Computed values

Task: estimate the B3PW91 result for Mg2Ni3O8 [C2/m].
Answer: calculated smallest direct gap 2.910 eV

Q: What does HSE06 hybrid DFT give for rhombohedral SnGe₁₂Si [#160] (8 GPa)?
A: The calculated smallest direct gap is 0.502 eV.

Q: What does DFT (PBEsol) give for X2-yttrium orthosilicate [#15] ((001) in-plane biaxial strain of -1%)?
A: The calculated smallest direct gap is 4.887 eV.
Experimentally, unstrained Y2SiO5 (C2/c) has an optical gap of 6.69 eV (8 K).

Q: What does CAM-B3LYP give for monoclinic Na₂ScBiSe₂S₂ [#10]?
A: The calculated smallest direct gap is 5.195 eV.

Q: What does PBEsol+SOC give for monoclinic Cd₂SnO₄ (cadmium stannate) [#12]?
A: The calculated smallest direct gap is 0.641 eV.

Q: What does DFT (PBEsol) give for tetragonal Mg₂AuGaSe₄ [#121]?
A: The calculated smallest direct gap is 0.804 eV.

Q: What does HSE06 hybrid DFT give for orthorhombic ZnFe₂O₄ (zinc ferrite) [#74]?
A: The calculated smallest direct gap is 2.688 eV, the shear modulus (Hill average) is 74.12 GPa, the Young's modulus (Hill average) is 197.3 GPa, the largest spin moment on one atom is 4.125 μB, the Poisson's ratio (Hill average) is 0.331 and the longitudinal speed of sound in a polycrystal is 7.367 km/s.
Measurements on ZnFe2O4 (Fd-3m) find a shear modulus of 62.5 GPa (single crystal, Hill average of ultrasonic elastic constants of Watanabe et al.), an ordered moment of 4 μB (for Fe, 4.2 K) and a longitudinal speed of sound of 7.276 km/s (Hill average of ultrasonic elastic constants of Li et al.). Measurements on ZnFe2O4 (spinel, Fd-3m) find a smallest direct gap of 2.3 eV (optical).

Q: What does PBE0 give for triclinic CsSe₃ [#2]?
A: The calculated smallest direct gap is 2.543 eV.

Q: What does HSE06 hybrid DFT give for rhombohedral MgIn₂SiO₆ [#148]?
A: The calculated smallest direct gap is 3.829 eV and the hole mass (harmonic mean over directions) is 1.947 m_e.

Task: estimate the HSE06 hybrid DFT result for LaYbH2O4 [Pm] (-2.4% biaxial strain in the (100) plane, other dimensions held) (remark: 4f levels left out).
Answer: calculated smallest direct gap 5.633 eV, median energy of the optical transitions 12.12 eV, energy relative to the unstrained cell 11.90 meV/atom and mean in-plane stress, positive in tension -6.643 GPa

Q: What does HSE06 hybrid DFT give for trigonal Ba₃SrTaNbO₉ [#156] ((0001) in-plane biaxial strain of +1%)?
A: The calculated smallest direct gap is 4.707 eV, the energy relative to the unstrained cell is 1.460 meV/atom and the mean in-plane stress, positive in tension is 1.905 GPa.

Task: estimate the r2SCAN0 result for YAlN2 [C2/m].
Answer: calculated smallest direct gap 3.727 eV

Task: estimate the HSE06+D3(BJ) result for AlSI [P21/m].
Answer: calculated smallest direct gap 2.252 eV

Task: estimate the DFT (PBEsol) result for AuAlSe2 [I-42d] (remark: doubtful: the gap is so narrow that the bands may be crossed or inverted).
Answer: calculated smallest direct gap 0.045 eV

Q: What does r2SCAN0 give for orthorhombic CsO₂Cl [#63] ((100)-plane biaxial strain: +3%, cell clamped out of plane)?
A: The calculated smallest direct gap is 5.409 eV.

Task: estimate the PBEsol+D3(BJ) result for B2PAs [I-42d].
Answer: calculated smallest direct gap 1.232 eV

Task: estimate the DFT (PBEsol) result for rock-salt yttrium nitride [#225] (under uniaxial strain of +1% in the [001] direction) (remark: doubtful: the gap is so narrow that the bands may be crossed or inverted).
Answer: calculated smallest direct gap 0.442 eV
When unstrained YN (Fm-3m) is measured, the smallest direct gap is 1.45 eV (powder, optical absorption edge).

Task: estimate the GW (G0W0@r2SCAN) result for cubic Rb₃SF [#221].
Answer: calculated smallest direct gap 4.072 eV and median energy of the optical transitions 8.422 eV

Q: What does HISS give for orthorhombic RuAl₂ [#70]?
A: The calculated smallest direct gap is 1.910 eV, the shear modulus (Hill average) is 130.4 GPa, the Young's modulus (Hill average) is 320.6 GPa, the Poisson's ratio (Hill average) is 0.230, the longitudinal speed of sound in a polycrystal is 7.630 km/s and the transverse speed of sound in a polycrystal is 4.521 km/s.

Q: What does HSE06+D3 give for triclinic C₁₈H₁₆N₂O₄ [#2]?
A: The calculated smallest direct gap is 3.653 eV and the hole mass (harmonic mean over directions) is 3.663 m_e.

Task: estimate the HSE06 hybrid DFT result for trigonal Mg₄Zn₄S₇Se [#156] ((101̄0) in-plane biaxial strain of +3%).
Answer: calculated smallest direct gap 2.715 eV, energy relative to the unstrained cell 13.16 meV/atom and mean in-plane stress, positive in tension 3.169 GPa

Q: What does DFT (PBEsol) give for tetragonal Sr₂Cu₂MgO₂Se₂ [#139] (4 GPa)?
A: The calculated smallest direct gap is 1.487 eV.

Q: What does HSE06 hybrid DFT give for Ca2SnO4 [Pbam] (+3% biaxial strain in the (010) plane)?
A: The calculated smallest direct gap is 4.294 eV, the energy relative to the unstrained cell is 15.04 meV/atom and the mean in-plane stress, positive in tension is 6.023 GPa.
Measurements on unstrained Ca2SnO4 (Pbam) find a band gap of 5.05 eV.

Q: What does HSE06 hybrid DFT give for trigonal Y₃LuSc₂O₉ [#156]?
A: The calculated smallest direct gap is 5.614 eV.